| crystal | space group | experiment | theory | result |
|---|---|---|---|---|
| CI₂Sc₂ | P-3c1 | - | HSE | theoretical least direct gap 1.24 eV |
| Li₂S₂V | P-3m1 | - | HSE | theoretical least direct gap 3.77 eV |
| AlInO₃ | P6₃/mmc | - | HSE | theoretical least direct gap 4.39 eV; theoretical band gap with spin-orbit coupling 4.06 eV |
| cubic SnTe | - | band gap 0.3 eV (0 K), density 6.44 g/cm³ | HSEsol | theoretical least direct gap 0.07 eV; density 6.59 g/cm³; energy above competing phases -51 meV/atom |
| B₂BeGe₂O₈ | I4₁/acd | - | HSE | theoretical least direct gap 6.46 eV |
| BaCu₂F₂SeSrTe | P4/nmm | - | HSE | theoretical least direct gap 1.98 eV; density 5.95 g/cm³ |
| CaScGaO4 | Pnma | - | HSE | theoretical least direct gap 5.46 eV; density 4.07 g/cm³; energy above competing phases 41 meV/atom |
| C | Immm | C (diamond, Fd-3m): smallest direct gap 7.5 eV (approximate) | HSE | theoretical least direct gap 1.55 eV |
| Ta2CSeS | P321 | - | HSE | theoretical least direct gap 0.41 eV |
| O₈Sn₃Zr | P2/m | - | HSE | theoretical least direct gap 3.39 eV |
| Br₃RbSn | Pnma | - | HSE | theoretical least direct gap 1.66 eV; theoretical band gap with spin-orbit coupling 1.42 eV; density 3.90 g/cm³; energy above competing phases 3 meV/atom |
| AlB₃BeO₇ | C222₁ | - | HSE | theoretical least direct gap 7.84 eV; density 3.40 g/cm³; energy above competing phases 50 meV/atom |
| CaN₂Sn | R-3m | band gap 2.3 eV (UV-vis diffuse reflectance) | HSE | theoretical least direct gap 2.90 eV |
| KLaNiO₆W | P2₁/m | - | HSE | theoretical least direct gap 4.57 eV; density 6.96 g/cm³; energy above competing phases 21 meV/atom |
| AgAlSe₄Sn | I-4 | - | HSE | theoretical least direct gap 2.13 eV; density 4.88 g/cm³; energy above competing phases 2 meV/atom |
| Ca9As2S6 | Pnma | - | HSE | theoretical least direct gap 1.51 eV; theoretical band gap with spin-orbit coupling 1.47 eV |
| Br₆Cl₆HfMo₆S₁₄ | R-3m | - | HSE | theoretical least direct gap 2.89 eV |
| Ba₂O₄Ti | Fmm2 | Ba2O4Ti (P21/c): density 5.3 g/cm³ (pycnometric) | HSE | theoretical least direct gap 3.95 eV; theoretical band gap with spin-orbit coupling 3.74 eV; density 6.00 g/cm³; energy above competing phases 36 meV/atom |
| Br₂CLa₂ | P-3m1 | - | HSE | theoretical least direct gap 1.05 eV; theoretical band gap with spin-orbit coupling 1.02 eV |
| Zn2SnSiAs4 | I-4 | - | HSE | theoretical least direct gap 1.44 eV; theoretical band gap with spin-orbit coupling 1.33 eV |
| AlO₄Ta | C2/m | - | HSE | theoretical least direct gap 6.11 eV; theoretical band gap with spin-orbit coupling 5.78 eV |
| Al₆GaSb₇ | R3 | - | HSE | theoretical least direct gap 2.07 eV; theoretical band gap with spin-orbit coupling 1.47 eV |
| Ag3VO4 | I-42m | - | HSE | theoretical least direct gap 2.32 eV; theoretical band gap with spin-orbit coupling 1.95 eV |
| Li6Nb2O7 | P-1 | - | HSE | theoretical least direct gap 1.45 eV |